Calculated properties

MS-B86bl gives Si4C3Ge in No. 25 ((001) plane strained biaxially by +1%) an atomic volume of 12.5 A^3/atom.
DFT-PBEsol gives K3RbSnGeAs4 in P1 an atomic volume of 32.5 A^3/atom.
HSE06+D3(BJ) predicts that Sc2Sb2S3Te3 in R-3m has a theoretical bandgap of 0.00 eV.
DFT-PBEsol gives MgZnS2 in I-42d a total (electronic + ionic) dielectric constant of 7.8.
DFT-HSE06 predicts that TiSi2C3 in No. 186 (ε = +3% along [0001], all other strain components zero) has a theoretical E_g (direct) of 2.192 eV.
r²SCAN+D3(BJ) gives AsSeI in No. 11 an atomic volume of 30.5 A^3/atom. In experiments on AsSeI (P21/c), the volume is 30.09 Å³/atom (diffraction).
DFT-PBEsol predicts that TiVInC in P-6m2 (remark: without LO-TO splitting) has a highest phonon wavenumber at q = 0 (without LO–TO splitting) of 678 cm-1.
DFT-PBEsol gives NbAlO4 in No. 18 an electron effective mass of 1.23 m_e.
PBEsol+DMFT gives Cr6N in No. 162 a largest lasting magnetic moment of any d shell in the paramagnetic regime of 0.377 Bohr magnetons, a largest instantaneous d-shell moment m_inst of 2.087 Bohr magnetons and a quasiparticle mass renormalisation of 1.476.
N12 predicts that Al4P2AsSb in No. 38 ((001) plane strained biaxially by +1.5%) has an atomic volume of 22.7 A^3/atom.
DFT-HSE06 predicts that ZnZrGe2 in No. 129 has a minimum optical phonon frequency ω_min at the Γ point (imaginary modes negative) of 91.05 cm-1.
PBEsol+SOC gives AlMoO4 in No. 65 a density of electronic states g(E) within roughly 0.2 eV on either side of the Fermi level of 0.237 states/eV per atom.
DFT-PBEsol gives In3S2 in No. 166 a formation energy from the elements of -0.40 eV atom⁻¹.
DFT-r2SCAN predicts that SrKI3 in No. 63 has a lattice parameter a of 4.744 angstrom, a unit-cell edge length b of 15.52 angstrom, a lattice constant c of 12.02 angstrom, a mass density of 3.809 g/cm³, a mean nearest-neighbour distance of 3.330 angstrom and an average distance d_avg from Sr to the 6 nearest atoms of 3.288 angstrom.
DFT-PBEsol gives ZrCoPtZn in F-43m an elastic tensor component C12 of 163.6 GPa, an elastic tensor component C44 of 74.44 GPa, a largest local spin magnetic moment μ_spin of 0.965 Bohr magnetons, a VRH Poisson's ratio of 0.385, a longitudinal acoustic velocity (polycrystalline average) of 4.542 km s⁻¹ and an aggregate shear-wave velocity V_S of 1.967 km s⁻¹.
MACE-MPA-0 (machine-learned potential) gives Al2Y4O in No. 139 an atomic volume of 24.2 A^3/atom.
DFT-r2SCAN gives ZnLiCsO2 in No. 156 an atomic volume of 14.8 A^3/atom.
DFT-PBEsol gives tetragonal scheelite VBiO4 (+3% biaxial strain in (110), no Poisson relaxation) (remark: without LO-TO splitting) a highest phonon wavenumber at q = 0 (without LO–TO splitting) of 819 cm-1. Experiment gives unstrained VBiO4 (monoclinic, C2/c) a highest zone-centre phonon of 825 cm⁻¹ (powder, Raman spectroscopy).
DFT-HSE06 gives Pb2SiGe3 in No. 44 a formation energy from the elements of 0.25 eV atom⁻¹.
DFT-PBEsol predicts that GaAgC4P2N2 in No. 35 has a formation energy from the elements of 0.82 eV atom⁻¹.
TPSS gives PdAu7 in Fm-3m a density of electronic states g(E) within roughly 0.2 eV on either side of the Fermi level of 0.311 states/eV per atom.
HISS predicts that Cu3TlO2 in No. 3 has a theoretical E_g (direct) of 1.242 eV.
DFT-HSE06 gives Cu2AgPSe4 in No. 121 a theoretical bandgap of 1.25 eV.
MACE-MPA-0 (machine-learned potential) gives Al7AuCa2 in No. 115 an elastic tensor component C44 of 26.79 GPa, a VRH Poisson's ratio of 0.303, a longitudinal acoustic velocity (polycrystalline average) of 5.105 km s⁻¹, an aggregate shear-wave velocity V_S of 2.715 km s⁻¹ and a Debye temperature derived from elastic moduli of 329.9 K.
EAM (force field) gives fluorite-type Al2Au ((001) plane strained biaxially by +1.2%) a minimum optical phonon frequency ω_min at the Γ point (imaginary modes negative) of 166.4 cm-1.
DFT (LDA) gives MgLi4N2 in No. 166 a formation energy from the elements of -0.70 eV atom⁻¹.
DFT-HSE06 predicts that Zn4CoMn in No. 123 has a density of electronic states g(E) within roughly 0.2 eV on either side of the Fermi level of 0.259 states/eV per atom and a spin polarization ratio near the Fermi energy of -22.48 %.
DFT-PBEsol predicts that ScY3O in No. 221 has a bulk modulus B of 72 GPa.
DFT-PBEsol predicts that AlIn5As2Sb4 in No. 156 ((0001) plane strained biaxially by -1%) (remark: without LO-TO splitting) has a highest phonon wavenumber at q = 0 (without LO–TO splitting) of 335 cm-1.
r²SCAN+D3(BJ) gives Cd2SiGeP2Bi2 in No. 5 a formation energy from the elements of 0.06 eV atom⁻¹.
DFT-r2SCAN predicts that chalcopyrite TlCuTe2 (remark: without LO-TO splitting) has a highest phonon wavenumber at q = 0 (without LO–TO splitting) of 168 cm-1.
DFT-HSE06 predicts that α-AgGaO2 in R-3m (at 10 GPa) has an atomic volume of 11.4 A^3/atom. Experiment gives AgGaO2 (Pna21) at ambient pressure a volume of 13.59 Å³/atom (293 K, diffraction).